Calculated properties

3R-MoSe2, +1.5% biaxial strain in the (0001) plane; DFT-LDA; average electron effective mass 0.60 m_e [expt.: MoSe2 (1H monolayer, P63/mmc): electron mass = 0.8 m_e (monolayer, temperature dependence of Shubnikov-de Haas oscillation amplitude)]
Ca3ZrOsO7 [I4mm]; SevenNet-0 (machine-learned potential); lowest ω_opt(Γ) (< 0 if imaginary) -110.8 cm-1